Computed values

r²SCAN run on YGa₂ in I4₁/amd finished: enthalpy of formation = -0.8 eV atom⁻¹ [expt.: YGa2 (P6/mmm): formation enthalpy = -0.706 eV per atom (give or take 0.024, by direct synthesis calorimetry)]
r2SCAN+rVV10 run on BaCaAsH in P6₃mc finished: effective mass of electrons = 1.20 mₑ
r²SCAN run on NbFeAl in P6̄2m finished: ρλ along the worst axis = 137 ×10⁻¹⁶ Ω m²
r²SCAN run on WNi₄Pt in F4̄3m finished: enthalpy of formation = -0.1 eV atom⁻¹
r²SCAN run on Mg₄In₄Sn₅ in I4/m finished: real part of the relative permittivity at 633 nm = -37, absorptive part ε_2 of the complex permittivity for 633 nm light = 23
r²SCAN run on Li₃Al₂RhO₆ in C2/m finished: E_hull = 0.0 meV/atom, atomization energy per atom = 5.32 eV atom⁻¹, crystallographic density D_x = 4.47 g/cm³
r²SCAN run on BaSrCuGeSi₂ in Fmmm finished: ρλ along the worst axis = 136 ×10⁻¹⁶ Ω m²
r²SCAN run on Ti6GaAl5 in P2/m finished: plasma frequency ω_p = 3.54 eV, rms Fermi velocity ⟨v_F²⟩^(1/2) = 3.71 ×10⁵ m/s, product of electrical resistivity ρ and carrier mean free path λ = 15.6 ×10⁻¹⁶ Ω m², lowest free-carrier plasma energy = 3.36 eV, maximum plasma frequency = 3.76 eV, resistivity–mean free path product along the best axis = 13.6 ×10⁻¹⁶ Ω m²
r²SCAN run on BaRhIn in Pnma finished: Fermi-level density of states = 0.51 per eV per atom
r2SCAN+rVV10 run on C32H16I2N8Sn in P-1 finished: density-of-states mass of conduction electrons = 4.6 mₑ, effective conduction band density of states (300 K) = 2.5e+20 cm⁻³, energy separation to the next conduction band = 0.04 eV, hole effective mass = 7.7 mₑ, hole DOS effective mass = 8.0 mₑ, effective DOS N_v (T = 300 K) = 5.7e+20 cm⁻³
r2SCAN+U run on LaW4O12 in Im-3m finished: partial DOS of La 5d states at E_F per eV and La atom = 0.035, partial DOS of La 4f states at E_F per eV and La atom = 0.056, partial DOS of W 5d states at E_F per eV and W atom = 0.67, partial DOS of O 2p states at E_F per eV and O atom = 0.055
r²SCAN run on Na2HfSe2S in C2/m finished: enthalpy of formation = -1.6 eV atom⁻¹